Q: What does r2SCAN give for Ge11Si in P3m1?
A: The effective mass of electrons is 0.04 m₀.

Task: estimate the PBE result for NaBiO2 in P2_1/m.
Answer: effective mass of electrons 0.45 m₀

Task: estimate the PBE+D3(BJ) result for demicheleite-(Br) (BiSBr).
Answer: effective mass of electrons 0.38 m₀

Q: What does PBEsol give for Ga3YN4 in Amm2?
A: The effective mass of electrons is 0.15 m₀.

Task: estimate the PBEsol result for InGaN2 in P3m1.
Answer: effective mass of electrons 0.05 m₀

Q: What does LDA give for Sc2In3GaN6 in Cm (-2.4% biaxial strain in the (001) plane)?
A: The effective mass of electrons is 0.26 m₀.

Task: estimate the PW91 result for AgGaSeTe in Cc (remark: doubtful: the gap is so narrow that the bands may be inverted).
Answer: effective mass of electrons 0.04 m₀

Q: What does GLLB-SC give for HfSn3O8 in Cmmm?
A: The effective mass of electrons is 0.33 m₀.

Q: What does PBEsol give for HfZrSnO6 in P3m1 (P = 5 GPa)?
A: The effective mass of electrons is 0.68 m₀.

Q: What does optB88-vdW give for ZnSc2O4 in Fd-3m?
A: The effective mass of electrons is 0.47 m₀.

Task: estimate the PBEsol result for Pb2NiMoO6 in Fm-3m (remark: doubtful).
Answer: effective mass of electrons 0.64 m₀

Q: What does PBEsol give for HfSnO4 in Pmc21 (on the lattice of HfTiO4)?
A: The effective mass of electrons is 0.59 m₀.

Q: What does r2SCAN give for BaSrTi2O6 in P4/mmm (in the unit cell of BaSrHf2O6)?
A: The effective mass of electrons is 0.70 m₀.

Q: What does r2SCAN give for InGaO3 in R3c?
A: The effective mass of electrons is 0.21 m₀.

Task: estimate the PBEsol result for Sn2CO6 in C222.
Answer: effective mass of electrons 0.41 m₀

Task: estimate the PBE result for MgSc2O4 in I4/mmm.
Answer: effective mass of electrons 0.83 m₀

Task: estimate the PBE result for PbAl2TiO6 in P4/mmm (at 5 GPa) (remark: doubtful).
Answer: effective mass of electrons 1.16 m₀

Task: estimate the TPSS result for CsHgAs3O6 in R3 (biaxial ε∥ = +2%, (0001) plane) (remark: doubtful).
Answer: effective mass of electrons 1.13 m₀

Q: What does PBE give for Si2GeO6 in C222 (biaxial ε∥ = +3%, (001) plane)?
A: The effective mass of electrons is 0.54 m₀.

Q: What does PBEsol give for Cs2Pt3S2Se2 in Fmm2 (+3% axial strain along [100] at fixed cross-section) (remark: doubtful)?
A: The effective mass of electrons is 0.98 m₀.

Task: estimate the r²SCAN+rVV10 result for SrTiO3 in Imma.
Answer: effective mass of electrons 0.64 m₀
In the lab, SrTiO3 (Pm-3m) shows an electron mass of 1.5 mₑ (a cyclotron mass, at a low temperature, by quantum oscillations, on electron-doped single crystals).

Q: What does PBE+D3(BJ) give for Zr2Se3S in Cm (+1% equibiaxial strain in (100), other strain components zero) (remark: doubtful: the gap is so narrow that the bands may be inverted)?
A: The effective mass of electrons is 0.48 m₀.

Task: estimate the PBE result for InP3O9 in Cc (+1.6% biaxial strain in the (001) plane).
Answer: effective mass of electrons 0.62 m₀

Task: estimate the LDA result for Al5PAs2Sb2 in Cm.
Answer: effective mass of electrons 0.35 m₀

Task: estimate the GLLB-SC result for HfCl4 in P2/c (+1% [001] uniaxial strain).
Answer: effective mass of electrons 2.55 m₀

Task: estimate the PBEsol result for Hf2TiVO8 in Cm (-2.25% axial strain along [001] at fixed cross-section) (remark: doubtful).
Answer: effective mass of electrons 3.86 m₀

Q: What does PBEsol give for GaB4As5 in Cm?
A: The effective mass of electrons is 0.29 m₀.

Task: estimate the r2SCAN result for In2GaAlS5O in Cm (-2.4% uniaxial strain along [010]).
Answer: effective mass of electrons 0.20 m₀

Task: estimate the LDA result for Hf3ZrO8 in P-4m2.
Answer: effective mass of electrons 0.87 m₀

Q: What does PBEsol give for InGaAlP3 in P3m1 (+1% biaxial strain in the (0001) plane)?
A: The effective mass of electrons is 0.12 m₀.

Q: What does PBEsol give for La2Sn2O7 in Fd-3m (in the unit cell of La2Pt2O7)?
A: The effective mass of electrons is 0.38 m₀.

Q: What does PBE give for YTaO4 in I-4m2 (remark: doubtful)?
A: The effective mass of electrons is 0.50 m₀.